revPBE0 run on Ag2Ga2S3Te (space group C2), +1.5% biaxial strain in the (010) plane finished: calculated Eg^dir = 2.587 eV, energy difference ΔE with respect to the unstrained lattice = 2.131 meV per atom, mean in-plane stress σ∥ (positive = tensile) = 0.925 GPa
PBEsol run on MgCdHg2Te4 (space group I-42m) (remark: doubtful: the gap is so narrow that the bands may be inverted) finished: harmonic average of the effective mass of holes over crystal directions = 0.080 m₀
LDA run on In6AlP4As3 (space group R3m) (remark: doubtful: the gap is so narrow that the bands may be crossed or inverted) finished: calculated band gap = 0.11 eV
r2SCAN run on Mg3Zn2O5 (space group #139), at 3 GPa finished: mean atomic volume = 9.3 Å³/atom
PBEsol+DMFT run on NiAgPb4 (space group #123) finished: maximum dynamically screened moment of a d shell in the paramagnetic state = 0.074 Bohr magnetons, largest instantaneous d-shell magnetic moment = 0.968 Bohr magnetons, mass enhancement m*/m = 1.126
LDA run on ZrSnS2Te2 (space group #156), +1.5% uniaxial strain along [11-20] finished: density of states within about 0.2 eV of the Fermi energy = 0.254 states/eV per atom, energy difference ΔE with respect to the unstrained lattice = 1.223 meV per atom, uniaxial stress (tension positive) = 0.911 GPa
r2SCAN run on NbO-type WN finished: mean atomic volume = 11.6 Å³/atom; vs experiment: WN (P-6m2): volume = 10.23 Å³/atom (diffraction)
PET-OMAD-S (machine-learned potential) run on ZrAuAl (space group #194), +3% uniaxial strain along [11-20], other dimensions held finished: frequency of the lowest Γ-point optical mode (negative values denote imaginary frequencies) = -51.72 cm-1
r2SCAN run on Ta4N3 (space group #139), +1.6% uniaxial strain along [001] finished: strain averaged over the two transverse directions = -0.325 %
BEEF-vdW run on Al3PAsSb (space group #20) finished: formation enthalpy = -0.40 eV per atom
PBEsol run on TiSiO4 (space group #216), +1.5% biaxial strain in the (001) plane finished: frequency of the lowest Γ-point optical mode (negative values denote imaginary frequencies) = 49.58 cm-1
rSCAN run on Ag2InBS4 (space group I-4) finished: calculated band gap = 1.46 eV